Simulation summary

Task: estimate the PBE result for Cs2SnCl3I3 (Fmm2).
Answer: formation energy -1.30 eV/atom

Task: estimate the LDA result for a sheet of InBr3 (C2/m) (1 layer) (remark: doubtful: it includes the strain energy of another functional's geometry).
Answer: cleavage energy 0.20 J/m2

Q: What does HSE06@PBE give for a two-dimensional (2D) nanosheet of Janus SnSSe (P3m1) (2L)?
A: The theoretical smallest direct gap is 1.873 eV.

Q: What does PBE give for the neutral Zr vacancy (6-fold site) in ordered Zr1.5Hf1.5N4 (Imm2) (28 atoms/cell)?
A: The largest spin moment on one atom is 0.277 μB.

Q: What does PBE give for the (100) face of SnCd2F6 (I4/mmm) (film thickness 7.9 Å)?
A: The ionization energy is 5.62 eV.

Q: What does SevenNet-0 (machine-learned potential) give for ordered In0.5Al1.5O3 (Cm)?
A: The shear modulus (Hill average) is 67.32 GPa, the Young's modulus (Hill average) is 176.3 GPa, the highest zone-centre vibration of the computed cell is 775.2 cm⁻¹, the Poisson's ratio (Hill average) is 0.310, the longitudinal speed of sound in a polycrystal is 7.402 km/s and the transverse speed of sound in a polycrystal is 3.887 km/s.

Task: estimate the r²SCAN result for ZrSn3S8 (P-3m1) (remark: doubtful: it includes the strain energy of another functional's geometry).
Answer: formation energy -0.77 eV/atom

Q: What does HSE06@PBE give for the (001) surface of monoclinic InGaO3 (C2/m) (11.8 Å film)?
A: The ionization energy is 7.90 eV.

Q: What does Stillinger-Weber (force field) give for wurtzite ZnSe (P63mc)?
A: The volume is 22.8 Å³/atom.
Experiment gives ZnSe (P63mc) a volume of 22.39 Å³/atom (diffraction).

Task: estimate the rev-vdW-DF2 result for a sheet of ScAlSe3 (P3m1) (1 layer).
Answer: formation energy -1.23 eV/atom

Q: What does PET-OMAD-S (machine-learned potential) give for a neutral native Sn interstitial in Sn2Si4CGe5 (P1) (24-atom cell, chemical potentials of the pure elements)?
A: The formation energy is 2.50 eV.

Q: What does PBEsol give for the (101) face of Ir2Cu (I4/mcm) (film thickness 3.5 Å)?
A: The theoretical band gap is 0.00 eV.

Task: estimate the PBEsol result for the (11-20) surface of LuCuS2 (P3m1) (3.8 Å film).
Answer: mean distance to the nearest neighbour 2.295 Å, distance between the film's outermost nuclei 2.552 Å and shortest distance between two atoms 2.218 Å

Q: What does LAK give for the (11-20) face of CdPbSeTe (P3m1) (film thickness 6.9 Å) (remark: doubtful: it includes the strain energy of another functional's geometry)?
A: The surface energy is 0.18 J/m2.

Task: estimate the SevenNet-l3i5 (machine-learned potential) result for CsTiCl3 (Pm-3m) (remark: not the ground state).
Answer: formation energy -1.62 eV/atom
In the lab, CsTiCl3 (P63/mmc) shows a formation enthalpy of -245.7 kcal/mol.

Q: What does vdW-DF-cx give for the (100) surface of In4S5Se (C2) (19.5 Å film) (remark: doubtful: it includes the strain energy of another functional's geometry)?
A: The surface energy is 0.58 J/m2.